First-principles data

formula & symmetry & system & theory & remark & result & experimental value \\
\hline
ordered CaAu$_5$Al$_{0.5}$Ga$_{0.5}$ & P$\bar{4}$m2, No. 115 & - & DFT-PBEsol & - & density of states within about 0.4 eV of the Fermi level 0.355 states/eV per atom & - \\
Ga2Se3S2 & Cm & - & PET-OMAD-S (machine-learned potential) & - & volume 22.5 Å³/atom & - \\
Hf$_4$Ru$_3$Co & Pmmm, No. 47 & biaxially strained by -0.5% in the (001) plane & DFT-PBEsol & - & volume 16.0 Å³/atom & - \\
La$_4$PdAg$_3$ & Pmm2, No. 25 & biaxially strained by +1.5% in the (001) plane & HISS+SOC & - & density of states within about 0.2 eV of the Fermi level 0.712 states/eV per atom; energy relative to the unstrained cell 2.024 meV/atom; mean in-plane stress, positive in tension 0.737 GPa & - \\
ZrCdMg$_2$ & P4/mmm, No. 123 & - & PET-MAD-S 1.6 (machine-learned potential) & - & elastic constant C44 47.60 GPa; Poisson's ratio (Hill average) 0.327 & - \\
Na$_2$Ge$_4$O$_9$ & Pca2$_1$, No. 29 & - & TASK & - & calculated smallest direct gap 4.506 eV & - \\
BeHgS$_5$Zn$_3$ & No. 44 & - & DFT-r2SCAN & - & formation energy -0.83 eV/atom & - \\
Mn$_2$CuIn$_3$ & P4/mmm, No. 123 & - & DFT-PBEsol & - & volume 16.5 Å³/atom & - \\
Sc$_5$Co & C2/m, No. 12 & biaxially strained by -1% in the (001) plane & vdW-DF & - & density of states within about 0.2 eV of the Fermi level 1.366 states/eV per atom & - \\
AgGaO$_2$ & P3m1, No. 156 & - & DFT-HSE06 & - & electron effective mass 0.27 m_e & - \\
Fr$_3$Rb$_2$AgSbP & R3m, No. 160 & - & DFT-r2SCAN & - & calculated smallest direct gap 1.361 eV & - \\
C$_6$H$_7$NS$_3$ & P2$_1$/m, No. 11 & - & rVV10 & - & lowest optical phonon at the zone centre (negative if imaginary) -45.13 cm⁻¹ & - \\
BiFeO$_3$ & R$\bar{3}$c, No. 167 & - & DFT-PBEsol & doubtful & volume 11.1 Å³/atom & BiFeO3 (R3c): volume = 12.47 Å³/atom (295 K, diffraction) \\
C$_{14}$H$_{12}$F$_{12}$I$_2$N$_2$ & P$\bar{1}$, No. 2 & at 2 GPa & r2SCAN+D3(BJ) & - & longest distance from I to its first shell of neighbours 2.161 Å; change in volume -11.96 % & - \\
C$_4$H$_6$Se$_4$ & P2$_1$/c, No. 14 & - & r2SCAN+D3(BJ) & doubtful: the cell's symmetry or starting geometry may have kept it from a lower structure & calculated band gap 0.00 eV & - \\
Ta$_6$ON$_5$ & I4/mmm, No. 139 & - & SevenNet-0 (machine-learned potential) & - & volume 12.8 Å³/atom & - \\
Zr4NO & I41md & -1% uniaxial strain along [001] & DFT-PBEsol & doubtful: the average over energy may be far from the value at the Fermi level itself, and can even change the other way & density of states within about 0.4 eV of the Fermi level 0.493 states/eV per atom & - \\
CaGaF$_5$ & Immm, No. 71 & - & DFT-HSE06 & - & calculated smallest direct gap 8.414 eV & - \\
NbW$_7$ & P4/mmm, No. 123 & at 12 GPa & DFT-r2SCAN & - & density of states within about 0.2 eV of the Fermi level 0.337 states/eV per atom & - \\
PbGeSeO$_6$ & P312, No. 149 & +1.5% uniaxial strain parallel to [0001] & DFT (LDA) & - & volume 12.6 Å³/atom & - \\
Nb$_2$Mo$_2$Cr$_6$CoNi & P2/m, No. 10 & - & MACE-MPA-0 (machine-learned potential) & - & formation energy -0.02 eV/atom & - \\
Mg$_2$InVO$_6$ & R3, No. 146 & - & DFT-PBEsol & - & lowest optical phonon at the zone centre (negative if imaginary) 129.5 cm⁻¹; mean electronic relative permittivity 5.371; long-wavelength refractive index (mean over directions) 2.318 & - \\
PrRhSi & P4/nmm & on the lattice of PrCoSi & HISS & - & magnetic moment 0.76 μB/atom & - \\
ordered Hf$_{0.5}$Zr$_{0.5}$O$_2$ & P4/nmm, No. 129 & - & DFT (LDA) & - & electron effective mass 0.86 m_e & - \\